Compound  Symmetry  Case  Functional  Remark  Calculated direct band gap [eV]  lab value
C8 Ge1 Si7  P3m1  -  HSE06@PBE  -  4.296  -
Cd3 S2 Se1  P3m1  -  HSEsol  -  1.717  -
ε-InSe  P-6m2  -  HSE06@PBE  -  0.892  band gap = 1.31 eV (4 K, near-band-edge photoluminescence peak)
S2 Se3 Te1 Zn6  Cm  -  HSE06@PBE  -  2.073  -
As4 Ga3 In1  R3m  -  r2SCAN+rVV10  doubtful: the gap is so narrow that the bands may be crossed or inverted  0.103  In0.25Ga0.75As (alloy, F-43m): band gap = 1.18 eV (film, strained on GaAs, optical measurement)
defect chalcopyrite mercury selenogallate  -  -  GW (G0W0@PBE)  -  1.797  smallest direct gap = 1.95 eV (thiogallate, 300 K, optical)
β-CdH2O2  -  -  DFT-LDA  -  1.939  -
AgBiO2  P4mm  on the lattice of AuBiO2  PBE+D3(BJ)  doubtful: the gap is so narrow that the bands may be crossed or inverted  0.588  -